We ran r²SCAN on NaLaRu2O6 (R32) and found that its E$_{form}$ is -1.9 eV per atom.

As measured, CoO (Fm-3m) has a density of 6.44 g/cm³ (single crystal, 298 K) and a cohesive energy of 911.8 kJ/mol (298 K). When zinc-blende cobaltous oxide is calculated with r²SCAN, the theoretical density is 5.46 g cm⁻³, the energy above the convex hull of competing phases is 75 meV per atom and the cohesive energy is 4.90 eV per atom.

When hexagonal TbAuGa (P6$_3$/mmc, hexagonal) is calculated with r²SCAN, the V/N is 21 Å3/atom.

We ran GGA-PBEsol on tetragonal Ba$_4$Mn$_2$Nb$_2$O$_{11}$ (I4/mmm, tetragonal) and found that its theoretical density is 6.31 g cm⁻³.

When tetragonal LaCo$_8$BeSi$_4$ (I4/mcm, tetragonal) is calculated with r²SCAN, the theoretical density is 7.18 g cm⁻³, the cohesive energy is 5.01 eV per atom and the D(E$_F$) is 0.618 per eV per atom.

When tetragonal germanium monophosphide (P4/mmm, tetragonal) is calculated with r²SCAN+rVV10, the magnetic moment is 0.0 Bohr magnetons per atom.

We ran GGA-PBE on orthorhombic SrHgSiS$_4$ (Ama2, orthorhombic) and found that its magnetic moment is 0.0 Bohr magnetons per atom.

When tetragonal Rb$_2$LiWCl$_6$ (P4/mmm, tetragonal) is calculated with r²SCAN+U+rVV10, the theoretical density is 3.70 g cm⁻³ and the energy above the convex hull of competing phases is 83 meV per atom.

We ran GGA-PBE on monoclinic Mn$_3$Sb$_2$Te$_2$ (C2/m, monoclinic) and found that its V/N is 23 Å3/atom.

We ran GGA-PBE on rhombohedral Li$_2$Rh$_2$Be$_{15}$ (R$\bar{3}$m, rhombohedral) and found that its E$_{form}$ is -0.1 eV per atom.

In the lab, WGe2 (I4/mmm) shows a density of 12.1 g/cm³ (MoSi2 type, X-ray density, Ge-rich limit of homogeneity range, X-ray powder diffraction). When tetragonal tungsten digermanide (I4/mmm, tetragonal) is calculated with r²SCAN, the theoretical density is 12.03 g cm⁻³, the energy above the convex hull of competing phases is 141 meV per atom and the D(E$_F$) is 0.20 per eV per atom.

Measurements on USbTe (P4/nmm) find a volume of 28.15 Å³/atom (diffraction). When tetragonal USbTe (P4/nmm, tetragonal) is calculated with r²SCAN, the V/N is 29 Å3/atom.

We ran a fit to the RPA's screening (on r²SCAN's bands) on eitelite Na$_2$Mg(CO$_3$)$_2$ and found that its screening parameter is 1.46 Å⁻¹.

When monoclinic Cs$_5$AuSn$_4$ (Cm, monoclinic) is calculated with r²SCAN, the theoretical density is 4.11 g cm⁻³, the energy above the convex hull of competing phases is 42 meV per atom and the cohesive energy is 2.35 eV per atom.

When orthorhombic KMnAlH$_7$ (Cmme, orthorhombic) is calculated with GGA-PBE, the V/N is 9 Å3/atom.

We ran r²SCANh on tetragonal perovskite barium metatitanate and found that its magnetic moment is 0.0 Bohr magnetons per atom.

We ran GGA-PBE on Cu2ZnSnS4 (I-4) and found that its calculated bandgap is 0.0 eV.

We ran r²SCAN on orthorhombic KCuO (Cmcm, orthorhombic) and found that its E$_{form}$ is -1.1 eV per atom.

We ran r²SCAN+U on rhombohedral ZnCoF$_6$ (R$\bar{3}$, rhombohedral) (element: Li) and found that its mean binding energy of lithium in the interstices is 6.02 eV per atom, its average lithium insertion voltage is 6.02 V, its relative volume change on filling with lithium is 12.7 %, its lithium uptake in atoms per formula unit is 1 and its energy above competing phases after full Li insertion is 36 meV per atom.

When MnCr2O5 (P-1) is calculated with PBE+U, the maximum atomic magnetic moment μ$_{max}$ is 3.36 μ_B, the saturation magnetization is 1.25 T, the magnitude of the spin polarization at the Fermi level is 100 % and the energy by which FM order is favored over the best competing order is 13 meV per magnetic atom.

When Rb2LiAsO4 (Cmc21) is calculated with GGA-PBE, the E$_{form}$ is -1.8 eV per atom.

We ran r²SCAN on Cr3BC (Cmcm) and found that its theoretical density is 6.43 g cm⁻³ and its D(E$_F$) is 0.64 per eV per atom.

We ran GGA-PBE on tetragonal yttrium dicarbide (P4$_2$/mnm, tetragonal) and found that its magnetic moment is 0.0 Bohr magnetons per atom.

When hexagonal BaAgAs (P$\bar{6}$m2, hexagonal) is calculated with HSE, the calculated smallest direct gap is 0.93 eV and the theoretical density is 6.31 g cm⁻³.